DFT results

[MACE-MPA-0 (machine-learned potential)] Ag2SnH6 [P-3m1]: V/N = 14.4 Å³/atom
[LDA] tetragonal Zn2AgRu [P4/mmm]: V/N = 13.5 Å³/atom
[rigid-ion Morse (force field)] K2NiF4-type ZrBa2O4: V/N = 17.0 Å³/atom [experimental value: volume 17.16 Å³/atom (diffraction)]
[r2SCAN+D3(BJ)] orthorhombic CdMg2O3 [Immm]: V/N = 10.6 Å³/atom
[r2SCAN] cubic TlIrZrMg [F-43m]: V/N = 18.3 Å³/atom
[CHGNet 0.3.0 (machine-learned potential)] orthorhombic SnS [Pnma], under uniaxial strain of +1.2% in the [001] direction (remark: doubtful: it relaxed to a cell whose proportions differ from the given one's by over 8%): V/N = 25.8 Å³/atom [experimental value: unstrained SnS (Pnma): volume 24.19 Å³/atom (diffraction)]
[HSEsol] monoclinic Au2SbTe [Cm]: V/N = 23.0 Å³/atom
[HSE06] Si3Ge7 [R3m], +1% biaxial strain in the (0001) plane: V/N = 22.4 Å³/atom
[r2SCAN] hexagonal Ga2Sb [P6_3/mmc]: V/N = 21.9 Å³/atom
[LDA] monoclinic LiSeS7 [Cm]: V/N = 19.5 Å³/atom
[WC] TaRu2Pt [C2/m]: V/N = 14.7 Å³/atom
[MACE-MPA-0 (machine-learned potential)] monoclinic MoZr2CN [C2]: V/N = 13.6 Å³/atom